Calculated properties

Within EAM (force field), CuAl2-type Zr$_2$Ni (+1.5% uniaxial strain along [110]) (remark: without LO-TO splitting) is found to have an ω$_{max}$(Γ) of 263 cm⁻¹.
Within DFT-PBEsol, Heusler YPd$_2$Sn (remark: without LO-TO splitting) is found to have an ω$_{max}$(Γ) of 174 cm⁻¹.
In4S2Te3Se (P1) (+2% biaxial strain in the (010) plane, other dimensions held) was studied in DFT-r2SCAN (remark: without LO-TO splitting), where its ω$_{max}$(Γ) equals 335 cm⁻¹.
GaBNAs (Amm2) was studied in rev-vdW-DF2 (remark: without LO-TO splitting), where its ω$_{max}$(Γ) equals 1346 cm⁻¹.
Within DFT-r2SCAN, FeCu$_4$In (F$\bar{4}$3m) (remark: not the ground state; without LO-TO splitting) is found to have an ω$_{max}$(Γ) of 345 cm⁻¹.
Mg$_3$GaN (Pm$\bar{3}$m) was studied in DFT-PBEsol (remark: without LO-TO splitting), where its ω$_{max}$(Γ) equals 497 cm⁻¹.
Within GFN1-xTB (tight binding), Ga$_5$P$_2$As$_2$Sb (R3m) (remark: without LO-TO splitting) is found to have an ω$_{max}$(Γ) of 330 cm⁻¹.
Co$_3$Ni (Pm$\bar{3}$m) (at 3 GPa) was studied in DFT-r2SCAN (remark: without LO-TO splitting), where its ω$_{max}$(Γ) equals 268 cm⁻¹.
MgZrIrIn (F$\bar{4}$3m) was studied in CAM-B3LYP (remark: without LO-TO splitting), where its ω$_{max}$(Γ) equals 292 cm⁻¹.
Within DFT-HSE06, Mg2HfIn (P4/mmm) (remark: without LO-TO splitting) is found to have an ω$_{max}$(Γ) of 273 cm⁻¹.
Sr2CN2F2 (P-3m1) (+1% uniaxial strain along [1-100], other dimensions held) was studied in DFT-r2SCAN (remark: without LO-TO splitting), where its ω$_{max}$(Γ) equals 2114 cm⁻¹.
Within DFT-PBEsol, InAlBAs3 (Cm) (remark: without LO-TO splitting) is found to have an ω$_{max}$(Γ) of 599 cm⁻¹.
Sc$_2$ZnAl$_3$ (R$\bar{3}$m) (+1.5% biaxial strain in the (0001) plane) was studied in DFT-r2SCAN (remark: without LO-TO splitting), where its ω$_{max}$(Γ) equals 425 cm⁻¹.
Within DFT-HSE06, KNaCa$_2$Br$_6$ (R3) (on the lattice of KNaSr2Br6) (remark: without LO-TO splitting) is found to have an ω$_{max}$(Γ) of 182 cm⁻¹.
Within DFT-HSE06, Na3MnH6 (R-3) (-3.6% biaxial strain in the (11-20) plane) (remark: without LO-TO splitting) is found to have an ω$_{max}$(Γ) of 1819 cm⁻¹.
Within SevenNet-0 (machine-learned potential), CsCl-type RhIn (Pm-3m) (-3% biaxial strain in the (001) plane, other dimensions held) (remark: without LO-TO splitting) is found to have an ω$_{max}$(Γ) of 182 cm⁻¹.
Within rVV10, ReMoS$_3$Te (P3m1) (at 1.5 GPa) (remark: without LO-TO splitting) is found to have an ω$_{max}$(Γ) of 433 cm⁻¹.
Within SevenNet-l3i5 (machine-learned potential), Ag3SO4F (P-43m) (-3% uniaxial strain along [110], other dimensions held) (remark: without LO-TO splitting) is found to have an ω$_{max}$(Γ) of 970 cm⁻¹.
Cs$_2$NaCdF$_6$ (Fm$\bar{3}$m) (+1.2% biaxial strain in the (001) plane) was studied in DFT-PBEsol (remark: without LO-TO splitting), where its ω$_{max}$(Γ) equals 394 cm⁻¹.
MgHfAu$_2$ (Fm$\bar{3}$m) (on the lattice of MgHfPd2) was studied in optB88-vdW (remark: without LO-TO splitting), where its ω$_{max}$(Γ) equals 281 cm⁻¹.
B$_3$Al$_2$As$_4$Sb (R3m) was studied in PET-OMat-S (machine-learned potential) (remark: without LO-TO splitting), where its ω$_{max}$(Γ) equals 658 cm⁻¹.
stannite-type CZGeS (uniaxial ε_[001] = +2.4%, ε$_{⊥}$ = 0) was studied in DFT-HSE06 (remark: without LO-TO splitting), where its ω$_{max}$(Γ) equals 378 cm⁻¹.
Within BEEF-vdW, B19 TiPt (Pmma) (+1.12% shear strain between [100] and [010]) (remark: without LO-TO splitting) is found to have an ω$_{max}$(Γ) of 242 cm⁻¹.
Experiment gives unstrained TaS2 (2H, P63/mmc) a highest zone-centre phonon of 400 cm⁻¹ (Raman spectroscopy). Within HSE06+D3(BJ), 1T-TaS$_2$ (+2.4% biaxial strain in the (0001) plane, other dimensions held) (remark: without LO-TO splitting) is found to have an ω$_{max}$(Γ) of 389 cm⁻¹.
Within DFT (LDA), NbTe (P6$_3$/mmc) (remark: without LO-TO splitting) is found to have an ω$_{max}$(Γ) of 216 cm⁻¹.
Within DFT (LDA), Ti$_2$WCu (P4/mmm) (remark: without LO-TO splitting) is found to have an ω$_{max}$(Γ) of 310 cm⁻¹.
Within DFT-r2SCAN, CaCd$_2$Sb$_2$ (P$\bar{3}$m1) (at 6 GPa) (remark: without LO-TO splitting) is found to have an ω$_{max}$(Γ) of 194 cm⁻¹.
Within DFT-PBEsol, RbAlSbH (R3m) (remark: without LO-TO splitting) is found to have an ω$_{max}$(Γ) of 1555 cm⁻¹.
Ga5AlP4Sb2 (Pmm2) (-1.5% biaxial strain in the (001) plane) was studied in DFT-PBEsol (remark: without LO-TO splitting), where its ω$_{max}$(Γ) equals 419 cm⁻¹.
Within WC, Sr$_3$Ga$_4$ (Immm) (remark: without LO-TO splitting) is found to have an ω$_{max}$(Γ) of 199 cm⁻¹.
Within vdW-DF-cx, CaCdSe$_2$ (P4/mmm) (remark: without LO-TO splitting) is found to have an ω$_{max}$(Γ) of 216 cm⁻¹.
Within rVV10, LuHAt$_2$ (P6$_3$/mmc) (remark: without LO-TO splitting) is found to have an ω$_{max}$(Γ) of 843 cm⁻¹.